SnIrZrLi [No. 216] | PBEsol | theoretical smallest valence-to-conduction band gap at the same k-point 1.976 eV
ScMgNO [No. 123], at 5 GPa | PBEsol | theoretical smallest valence-to-conduction band gap at the same k-point 0.709 eV
Al₃PAs₂ [No. 186], -3% uniaxial deformation along [11̄00], cell otherwise fixed | HSE06 | theoretical smallest valence-to-conduction band gap at the same k-point 2.750 eV
Zn₂Rb₂OSe₂ [No. 12], under uniaxial strain of +1% in the [100] direction | TASK | theoretical smallest valence-to-conduction band gap at the same k-point 3.796 eV
Ba4BiAsO8 [Cmmm], -1.5% uniaxial strain along [100] | HISS+SOC | theoretical smallest valence-to-conduction band gap at the same k-point 3.695 eV | strain-induced change in total energy 1.647 meV per atom | σ (uniaxial, tension positive) -2.164 GPa
2H-GaP, +1.5% (112̄0) biaxial strain, out-of-plane dimension fixed | LDA | theoretical smallest valence-to-conduction band gap at the same k-point 1.195 eV [experiment: GaP (P63mc): band gap 2.19 eV (nanostructure, film, 10 K, photoluminescence excitation)]
baddeleyite-type TaNO, +1.6% (010) biaxial strain, out-of-plane dimension fixed | PBE0+SOC | theoretical smallest valence-to-conduction band gap at the same k-point 4.048 eV [experiment: unstrained TaNO (P21/c): smallest direct gap 2.67 eV (powder, optical)]
BeCsAs [No. 194] | DD-RSH-CAM+SOC | theoretical smallest valence-to-conduction band gap at the same k-point 1.530 eV